Simulation summary

When wurtzite aluminium phosphide (-2.25% biaxial strain in the (0001) plane, other dimensions held) is calculated with DFT-LDA, the static dielectric constant is 10.4. As measured, unstrained AlP (zincblende, F-43m) has a static permittivity of 9.8 (298 K).
When BeZnSeTe [Pmm2] (-1% biaxial strain in the (010) plane) is calculated with DFT (PBEsol), the static dielectric constant is 9.8.
When trilithium nitride [P6/mmm] (+2% biaxial strain in the (0001) plane, other dimensions held) is calculated with DFT (PBEsol) (remark: doubtful), the static dielectric constant is 11.8. When unstrained Li3N (P6/mmm) is measured, the static permittivity is 10.5 (in the basal plane, infrared reflectivity).
We ran r2SCAN+D3(BJ) on C4H4I2ZnN2 [C2/c] and found that its static dielectric constant is 7.1.
When Mg2GeTe4 [I-42m] is calculated with DFT (PBEsol) (remark: doubtful), the static dielectric constant is 10.0.
When AlBN2 [P-4m2] (+1.5% biaxial strain in the (110) plane) is calculated with DFT (PBEsol), the static dielectric constant is 9.9.
When Sb6MoO12 [R-3] is calculated with DFT (PBEsol), the static dielectric constant is 29.0.
When ordered Sn0.75Si0.25O2 [I-42m] is calculated with r2SCAN meta-GGA, the static dielectric constant is 21.7.
When NaBeAs [P6_3/mmc] (-1% biaxial strain in the (10-10) plane) is calculated with r2SCAN meta-GGA, the static dielectric constant is 10.7.
When SbGaO2S [P4mm] is calculated with DFT (PBEsol), the static dielectric constant is 87.8.
When KNaSr2Cl6 [R3] is calculated with DFT (PBEsol), the static dielectric constant is 5.9.
When ZnHfO3 [R-3] is calculated with DFT (PBEsol), the static dielectric constant is 19.9.
When ScInAl2N4 [P3m1] (-3% uniaxial strain along [0001], other dimensions held) is calculated with DFT (PBEsol), the static dielectric constant is 10.7.
When ordered Hf0.5Zr0.5O2 [I4_1/a] (-1% biaxial strain in the (001) plane) is calculated with DFT (PBEsol), the static dielectric constant is 43.2. In the lab, Hf0.5Zr0.5O2 (orthorhombic Pca2_1 (ferroelectric), Pca21) shows a static permittivity of 32 (film, 10 nm, 300 K, capacitance-electric field measurement).
When MgB2GeN4 [I-42m] is calculated with SG4, the static dielectric constant is 11.2.
We ran DFT (PBEsol) on Tl2SrZn2S4 [C2/m] and found that its static dielectric constant is 20.8.
We ran DFT (PBEsol) on CaBePH [P3m1] and found that its static dielectric constant is 14.7.
We ran DFT (PBEsol) on ordered In0.8Ga0.2P [I-4] (remark: doubtful) and found that its static dielectric constant is 14.1.
We ran r2SCAN meta-GGA on NaH6PO6 [P2_12_12_1] and found that its static dielectric constant is 5.1.
We ran DFT-LDA on lithium carbodiimide [I4/mmm] (+1% biaxial strain in the (001) plane, other dimensions held) and found that its static dielectric constant is 5.1.
When Cs2BiSbO4 [C2] is calculated with r2SCAN meta-GGA, the static dielectric constant is 10.5.
We ran DFT (PBEsol) on Na2PtC6N6 [P-31m] and found that its static dielectric constant is 3.9.
We ran DFT (PBEsol) on scheelite-type KTcO4 [I41/a] (-1.6% biaxial strain in the (001) plane) and found that its static dielectric constant is 5.7.
We ran DFT (PBEsol) on B4P3As [P3m1] and found that its static dielectric constant is 9.5.